Computed values

When Sn substituting for P in beta-CrPO4 [Cmcm] (16.7% Sn) is calculated with r²SCAN (remark: not the ground state), the length of lattice vector a is 5.273 Å, the unit cell dimension b is 7.861 Å, the c-axis length is 6.133 Å, the average distance from the dopant site to its 4 nearest neighbors is 1.919 Å and the per-atom volume change ΔV/V0 is 2.919 %. When O_{N} (next to 1 C, 3 Hf, 1 N and 3 Zr) in HfZr3CN3 [P3m1, #156] (dopant: O, 16.7%) is calculated with r²SCAN, the length of lattice vector a is 3.195 Å, the c-axis length is 11.05 Å, the average distance from the dopant site to its 8 nearest neighbors is 2.469 Å and the per-atom volume change ΔV/V0 is 0.237 %. When ordered Sc0.75Al0.25N [C2/m, #12] is calculated with r²SCAN, the length of lattice vector a is 10.31 Å, the unit cell dimension b is 3.113 Å, the c-axis length is 5.414 Å, the mass per unit volume is 4.223 g cm⁻³, the mean nearest-neighbour distance is 2.166 Å and the conventional unit-cell parameter β is 99.63 deg. We ran PBE on As_{Se} (site 2 of 4) in ordered CdS0.5Se0.5 [Pm, #6] (substituted fraction x = 1/8) and found that its length of lattice vector a is 7.007 Å, its unit cell dimension b is 4.239 Å, its c-axis length is 14.97 Å, its average distance from the dopant site to its 4 nearest neighbors is 2.629 Å and its per-atom volume change ΔV/V0 is -0.109 %. When Ge_{P} in ordered InP0.5As0.5 [P3m1, #156] (dopant: Ge, 25%) is calculated with PBE, the length of lattice vector a is 4.301 Å, the c-axis length is 7.092 Å, the average distance from the dopant site to its 4 nearest neighbors is 2.637 Å and the per-atom volume change ΔV/V0 is 1.564 %. We ran LDA on Cd_{Ga} in IGZO [R3m, #160] (substituted fraction x = 1/4) and found that its length of lattice vector a is 3.322 Å, its c-axis length is 25.49 Å, its average distance from the dopant site to its 5 nearest neighbors is 2.105 Å and its per-atom volume change ΔV/V0 is 2.723 %. We ran PBEsol on Nb2W3 [Fmmm] and found that its length of lattice vector a is 3.188 Å, its unit cell dimension b is 4.499 Å, its c-axis length is 22.67 Å, its mass per unit volume is 15.06 g cm⁻³, its mean nearest-neighbour distance is 2.735 Å and its shortest interatomic distance is 2.703 Å. We ran PBEsol on Sn_{Al} in aluminum orthophosphate [I-4, #82] (substituted fraction x = 1/5) and found that its length of lattice vector a is 5.102 Å, its c-axis length is 7.473 Å, its average distance from the dopant site to its 4 nearest neighbors is 2.094 Å and its per-atom volume change ΔV/V0 is 2.766 %. We ran r²SCAN on Al6PN2As3 [P31m, #157] and found that its length of lattice vector a is 6.338 Å and its c-axis length is 6.032 Å. We ran r²SCAN on Al substituting for Si (next to 1 Ge and 3 Si) in GeSi3 [P2/m] (1 in 24) and found that its length of lattice vector a is 6.742 Å, its unit cell dimension b is 3.896 Å, its c-axis length is 6.750 Å, its average distance from the dopant site to its 4 nearest neighbors is 2.436 Å and its per-atom volume change ΔV/V0 is 0.811 %. We ran PBE on BaSrCuO3 [C2/m, #12] and found that its length of lattice vector a is 13.63 Å, its unit cell dimension b is 3.697 Å, its c-axis length is 8.156 Å, its mass per unit volume is 5.703 g cm⁻³, its mean nearest-neighbour distance is 2.199 Å and its conventional unit-cell parameter β is 107.5 deg. We ran PBEsol on Hf2Zr2C3N [R3m, #160] and found that its length of lattice vector a is 3.265 Å and its c-axis length is 31.93 Å. We ran PBE on Sb substituting for Ge in V6OsGe [Pm-3] (1 in 4) and found that its length of lattice vector a is 4.796 Å, its average distance from the dopant site to its 12 nearest neighbors is 2.747 Å and its per-atom volume change ΔV/V0 is 1.417 %. When Sc4Ir7Si6 [Im-3m] is calculated with r²SCAN, the length of lattice vector a is 8.036 Å. When Heusler MnCo2Si [Fm-3m] is calculated with PBEsol, the length of lattice vector a is 5.560 Å, the mass per unit volume is 7.762 g cm⁻³, the mean nearest-neighbour distance is 2.408 Å and the shortest interatomic distance is 2.408 Å. Experiment gives MnCo2Si (Fm-3m) a = 5.66 Å (L2_1). When GaAl5N6 [P31m] is calculated with r²SCAN, the length of lattice vector a is 5.399 Å and the c-axis length is 5.019 Å. When Li2Mn3NbO8 [C2/m] is calculated with PBE, the length of lattice vector a is 10.06 Å, the unit cell dimension b is 6.148 Å and the c-axis length is 6.151 Å. We ran PBEsol on Cu_{Sn} in beta-tin monotelluride (substituted fraction x = 1/16) and found that its length of lattice vector a is 6.266 Å, its average distance from the dopant site to its 6 nearest neighbors is 2.940 Å and its per-atom volume change ΔV/V0 is -0.548 %. When PbSnSSe [R3m, #160] is calculated with PBEsol, the length of lattice vector a is 4.191 Å and the c-axis length is 20.51 Å. We ran r²SCAN on Pb_{Al} (site 4 of 5) in GaAl5As6 [Cm, #8] (dopant: Pb, 6.67%) and found that its length of lattice vector a is 14.98 Å, its unit cell dimension b is 4.038 Å, its c-axis length is 9.634 Å, its average distance from the dopant site to its 4 nearest neighbors is 2.751 Å and its per-atom volume change ΔV/V0 is 2.295 %. We ran PBEsol on Bi_{Mg} in ordered Mg0.25Cd0.25Zn0.5S [Amm2, #38] (substituted fraction x = 1/4) and found that its length of lattice vector a is 3.898 Å, its unit cell dimension b is 7.834 Å, its c-axis length is 11.46 Å, its average distance from the dopant site to its 4 nearest neighbors is 2.768 Å and its per-atom volume change ΔV/V0 is 2.678 %. When theta-CuGa2 is calculated with LDA, the length of lattice vector a is 2.779 Å and the c-axis length is 5.702 Å. Measurements on it find a = 2.83, c = 5.839 Å (θ, tetragonal). When Sb_{C} in alpha-cristobalite-like carbon dioxide [P4_12_12, #92] (dopant: Sb, 25%) is calculated with r²SCAN, the length of lattice vector a is 4.220 Å, the c-axis length is 6.727 Å, the average distance from the dopant site to its 4 nearest neighbors is 2.019 Å and the per-atom volume change ΔV/V0 is 31.35 %. We ran PBEsol on Pt substituting for Cu (8-fold site) in CoCu3Al2 [R-3m] (16.7% Pt) and found that its length of lattice vector a is 3.843 Å, its c-axis length is 20.54 Å, its average distance from the dopant site to its 8 nearest neighbors is 2.552 Å and its per-atom volume change ΔV/V0 is 2.041 %. We ran PBEsol on ordered Mg0.75Zn0.25F2 [Immm, #71] and found that its length of lattice vector a is 6.153 Å, its unit cell dimension b is 6.568 Å and its c-axis length is 6.586 Å. When In5BN4P2 [P3m1, #156] is calculated with PBEsol, the length of lattice vector a is 3.544 Å and the c-axis length is 18.05 Å. When Ga3As2Sb [I-4m2, #119] is calculated with PBE, the length of lattice vector a is 4.181 Å and the c-axis length is 17.84 Å. We ran PBEsol on 15R-silicon carbide [R3m, #160] and found that its length of lattice vector a is 3.078 Å and its c-axis length is 37.77 Å. In experiments on it, a = 3.073, c = 37.7 Å (15R). When Cu_{Rh} in RuRhAl2 [P4/mmm, #123] (substituted fraction x = 1/8) is calculated with PBEsol, the length of lattice vector a is 4.179 Å, the c-axis length is 3.002 Å, the average distance from the dopant site to its 8 nearest neighbors is 2.601 Å and the per-atom volume change ΔV/V0 is -0.108 %. When caesium hydrogen sulfate [P2_1/c, #14] is calculated with PBEsol, the length of lattice vector a is 8.172 Å, the unit cell dimension b is 5.779 Å, the c-axis length is 11.03 Å and the conventional unit-cell parameter β is 119.6 deg. Experimentally, it has a = 7.781, b = 8.147, c = 7.722 Å (single crystal, single-crystal X-ray diffraction, on the paper's own axes). When Li_{Zn} in ordered Mg0.5Zn0.5F2 [P-42_1m, #113] (substituted fraction x = 1/4) is calculated with PBE, the length of lattice vector a is 4.714 Å, the c-axis length is 6.228 Å, the average distance from the dopant site to its 6 nearest neighbors is 2.076 Å and the per-atom volume change ΔV/V0 is -1.934 %. We ran PBE on As_{Pb} in Ag5Pb2O6 [P-31m, #162] (dopant: As, 16.7%) and found that its length of lattice vector a is 5.999 Å, its c-axis length is 6.465 Å, its average distance from the dopant site to its 6 nearest neighbors is 1.927 Å and its per-atom volume change ΔV/V0 is -2.448 %.